DFT results

[DFT (r2SCAN)] Ti4CuAl3 in P4/mmm, Ge substitutional on Al (Ge_Al) (site 2 of 2), site fraction 1/12: mean density of states in a window of roughly ±0.4 eV centred on EF = 0.809 states/eV per atom
[DFT (r2SCAN)] SrCaAg3 in Cmcm, Na substitutional on Ca (Na_Ca), site fraction 1/6: mean density of states in a window of roughly ±0.4 eV centred on EF = 0.430 states/eV per atom
[SevenNet-l3i5 (machine-learned potential)] ZrGe2 in P21/m: average volume per atom = 18.6 A^3/atom [measured: ZrGe2 (Cmcm): volume 17.78 Å³/atom (diffraction)]
[r2SCAN+D3(BJ)] Nb4InC2P in P-6m2, S substitutional on P (S_P), site fraction 1/4: mean density of states in a window of roughly ±0.4 eV centred on EF = 0.397 states/eV per atom
[DFT-LDA] ordered Cd0.875Hg0.125S0.875Se0.125 in R3m, neutral Cd monovacancy (V_Cd) (site 7 of 7), 48-atom supercell (remark: doubtful): total spin moment per cell = 0.455 μ_B, maximum local spin moment = 0.142 μ_B
[rVV10] ordered In0.5Ga0.5Se0.5Te0.5 in P3m1, two-dimensional crystal, 1-layer-thick film: energy of cleavage = 0.35 J m⁻²
[r2SCAN+rVV10] Sr2CuCrO3S in P4/nmm, (100) slab, 7.7 Å slab: electron affinity χ = 2.14 eV
[DFT (r2SCAN)] ordered Mg0.5Cd0.5S in Pna21, (100) slab, 7.1 Å slab: electron affinity χ = 3.62 eV
[DFT (PBEsol)] In5GaAs2Sb4 in C2: enthalpy of formation = -0.10 eV atom⁻¹
[hybrid DFT (HSE06)] SrMoO4 in P21/c, Ta substitutional on Mo (Ta_Mo), site fraction 1/4: unit-cell parameter a = 7.233 angstrom, length of lattice vector b = 7.418 angstrom, c-axis lattice parameter = 8.711 angstrom, average of the 4 shortest interatomic distances from the doping site = 1.883 angstrom, lattice volume change on a per-atom basis = 2.577 %
[PET-OMAD-S (machine-learned potential)] ordered In0.25Al0.75P0.5Sb0.5 in C2: transverse sound velocity vt of the polycrystalline aggregate = 2.737 km/s, elastic Debye temperature θD = 308.9 K
[hybrid DFT (HSE06)] NbW2Mo4 in I4mm, (100) slab, 7.9 Å slab: computed VBM–CBM gap = 0.00 eV
[DFT (PBEsol)] BaIrPtS5O in P1: magnetization M = 0.08 Bohr magnetons per atom
[DFT-LDA] CrPt6Cu in Fm-3m, neutral Cr-on-Cu antisite (Cr_Cu), 32-atom supercell (remark: doubtful): total spin moment per cell = 11.81 μ_B
[r2SCANh] In8P2As3Sb3 in Cm, Zn substituting for In (site 1 of 8), 1 in 24: computed occupied-unoccupied gap = 0.000 eV
[r2SCAN+SOC] Ti3MoRu2 in P4/mmm, (110) slab, 8.7 Å slab: mean density of states in a window of roughly ±0.2 eV centred on EF = 0.858 states/eV per atom